Computed values

| formula | space group | case | measured | method | remark | result |
|---|---|---|---|---|---|---|
| C3I3Sb3 | R-3c | at 3 GPa | - | r²SCAN+D3(BJ) | - | V/N 28 Å3/atom |
| CeN | Fm-3m | +1% biaxial strain in the (111) plane | - | DFT (r2SCAN) | - | ⟨v_F⟩ 2.233 10⁵ m/s; energy difference ΔE with respect to the unstrained lattice 2.426 meV atom⁻¹; direction-averaged in-plane stress σ_ip (positive for tension) 2.772 GPa |
| PrTlS2 | R-3m | - | - | hybrid DFT (HSE06) | - | net magnetization 0.5 μ_B/atom |
| Cu2AuNi3 | P6/mmm | - | - | PET-OMat-S (machine-learned potential) | - | bulk modulus K 133 GPa |
| CoNi2Cd | P4/mmm | - | - | DFT-LDA | - | net magnetization 0.6 μ_B/atom |
| 10H-ZnS | P63mc | +0.75% shear strain between [11-20] and [1-100] | unstrained ZnS (zincblende, F-43m): band gap = 3.66 eV (300 K, direct) | GW (G₀W₀@r²SCAN) | doubtful: the k-mesh, or the interpolation on it, may be too coarse | calculated minimum vertical band gap 3.559 eV |
| rhombohedral double perovskite TaBiBa2O6 | - | at 6 GPa | TaBiBa2O6 (R-3): band gap = 3.2 eV (film, 40 nm, optical absorption) | evGW0@PBEsol | - | calculated band gap E_g 3.6 eV |
| C8H8BrNSe2 | P21 | - | - | r²SCAN+D3(BJ) | - | average electron effective mass 2.29 m_0 |
| GeSb2Te4 | R-3m | +4.5% biaxial strain in the (0001) plane, other dimensions held | - | DFT (PBEsol) | doubtful | energy difference ΔE with respect to the unstrained lattice 37.60 meV atom⁻¹ |
| Pd3TeS3Se2 | P3m1 | - | - | r²SCAN+D3(BJ) | - | density of electronic states g(E) within roughly 0.2 eV on either side of the Fermi level 0.394 states/eV per atom |
| AgLaPbSe3 | P21/m | - | - | PET-MAD-S 1.6 (machine-learned potential) | - | V/N 28 Å3/atom |
| Pt2Mn | Pnma | - | - | BEEF-vdW | - | calculated band gap E_g 0.0 eV |